How well do first-principles methods describe BaCeN2 (P63/mmc)?

Lattice constant c. In the lab it is 12.66 Å (X-ray and neutron powder diffraction). Calculations give 12.48 Å with DFT-PBEsol and 12.61 Å with DFT-HSE06.

Lattice constant a. In the lab it is 3.651 Å (X-ray and neutron powder diffraction). Calculations give 3.642 Å with DFT-PBEsol and 3.637 Å with DFT-HSE06.